Simulation summary

Calculations on the thallium protactinium chloride TlPa2Cl8 (P-1) with r²SCAN+rVV10 yield an average volume per atom of 26.1 A^3/atom.
Calculations on MnPdCuGa (F-43m) with DFT-r2SCAN yield a magnetisation μ0M of 0.87 T and a Fermi-level spin polarization of -14 %.
Calculations on the Ir-Ga compound IrGa2 (Pnma) with DFT-r2SCAN yield an average Bader volume of Ir of 20.4 Å3 and an average Bader volume of Ga of 12.3 Å3.
Calculations on the scandium hafnium zirconium nitride Sc3HfZr4N8 (R-3m) with DFT-r2SCAN yield a shortest Hf–N bond length of 2.25 Å, a shortest Sc–N bond length of 2.26 Å and a shortest Zr–N bond length of 2.27 Å.
Calculations on the calcium copper oxide CaCu2O3 (Pmmn) with DFT-r2SCAN yield a shear modulus of elasticity of 31.3 GPa, a modulus of elasticity in tension of 82.2 GPa, a negative ratio of transverse to axial strain of 0.31, a crystal density of 4.89 g/cc, a bulk modulus of 64.8 GPa and a universal anisotropic index of 4.5.
Calculations on the magnesium zirconium antimonide MgZrSb2 (Imm2) with r²SCAN+rVV10 yield a Vzz(Mg) of -0.94 ×10²¹ V/m², a η of the EFG at Mg of 0.73, a magnitude of CQ(Mg) of 4.51 MHz, a highest pure quadrupole resonance frequency of magnesium of 1.25 MHz, a Vzz(Zr) of -5.13 ×10²¹ V/m² and a η of the EFG at Zr of 0.45.
With DFT-r2SCAN, we obtain for TlRuTeO6 (P312) a magnetization M of 0.00 Bohr magnetons per atom.
With r²SCAN+rVV10, we obtain for AlPSe (C2/m) a conduction-band effective mass of 0.31 mₑ.
With r²SCAN+rVV10, we obtain for La4GeS3 (I4/mmm) an average Bader volume of La of 22.9 Å3, an average Bader volume of Ge of 34.4 Å3 and an average Bader volume of S of 29.0 Å3.
Calculations on the Sc-Au-In compound Sc2Au3In (P-3m1) with DFT-r2SCAN yield a Fermi-level DOS projected onto Sc 3d orbitals (per eV per Sc atom) of 0.88, a Fermi-level DOS projected onto Au 5d orbitals (per eV per Au atom) of 0.084, a Fermi-level DOS projected onto In 5s orbitals (per eV per In atom) of 0.036 and a Fermi-level DOS projected onto In 5p orbitals (per eV per In atom) of 0.45.
With DFT-r2SCAN, we obtain for the Sc-Hf-Zn compound Sc5HfZn6 (Cmmm) a shortest Hf–Zn bond length of 2.86 Å and a shortest Sc–Zn bond length of 2.87 Å.
With r²SCAN+rVV10, we obtain for Cs(NH3)2Te (C2/c) a real part of the relative permittivity at 633 nm of 2.8 and an imaginary part of the dielectric function at 633 nm of 0.11.
Calculations on C16H16N2OS (P-1) with r²SCAN+rVV10 yield a computed VBM–CBM gap of 2.77 eV.
Calculations on Ag3Co(CN)6 (P-31m) with DFT-r2SCAN yield an incompressibility of 25 GPa. Experimentally, it has a bulk modulus of 6.5 GPa (295 K, high-pressure neutron powder diffraction).
Calculations on calcium dodecaboride (CaB12) (Fm-3m) with DFT-r2SCAN yield a real part of the relative permittivity at 633 nm of 8.4 and an imaginary part of the dielectric function at 633 nm of 11.
Calculations on the sodium cerium fluoride Na2CeF6 (P321) with DFT-r2SCAN yield an energy offset between the first and second valence bands of 0.00 eV.
Calculations on BaYZn2Ge2 (P63/mmc) with DFT-r2SCAN yield a free-carrier plasma energy without interband screening of 2.87 eV, a minimum unscreened plasma energy over polarizations of 1.59 eV, a lowest plasmon frequency of 0.80 eV, an above-plasmon transparency window width of 0.00 eV, a −Re(ε)/Im(ε) at a wavelength of 633 nm of 0.01 and a solar absorptance αs (opaque) of 53 %.
With DFT-r2SCAN, we obtain for the Ta-V-Mo compound TaV2Mo2 (R-3m) a shortest V–Mo bond length of 2.63 Å and a shortest Ta–Mo bond length of 2.70 Å.
With DFT-r2SCAN, we obtain for SrTcMnP2 (I-4m2) a D(EF) of 0.35 per eV per atom.
Calculations on the Sr-Pd-Sn compound Sr4Pd4Sn3 (C2/c) with DFT-r2SCAN yield a plasma frequency of 2.34 eV, a r.m.s. Fermi speed of 3.60 ×10⁵ m/s, a ρλ of 35.3 ×10⁻¹⁶ Ω m², a min. plasma freq. of 2.09 eV, a Drude plasma energy (maximum over directions) of 2.75 eV and an electrical resistivity times electron mean free path (ρ·λ) for transport along the best axis of 26.5 ×10⁻¹⁶ Ω m².
With r²SCAN shifted to the HSE06 gap, we obtain for the potassium chromium tin sulfide K2Cr2SnS6 (C2/m) a RI (long-wavelength limit) of 2.44, a high-frequency relative permittivity of 5.96, a refractive index at a wavelength of 589 nm of 2.66, a long-wavelength Δn of 0.292, a birefringence at 589 nm of 0.431 and an Abbe coefficient of 6.9.
Calculations on the Ca-Ru-Sn compound CaRu4Sn6 (I-42m) with DFT-r2SCAN yield a L* of 72, an a* value of -1, a colour coordinate b* of -6 and a C* of 6.
Calculations on SbPO2F6 (P-1) with r²SCAN+rVV10 yield a slope of Eg versus pressure of -9.2 meV/GPa, a computed volume deformation potential of the band gap aV of 0.14 eV, a computed slope of the minimum direct gap vs. ln(V/V0) of -0.23 eV and a bulk modulus of 15.4 GPa.
With DFT-r2SCAN, we obtain for Ba3Bi2(PO4)4 (C2/c) a computed VBM–CBM gap of 4.54 eV.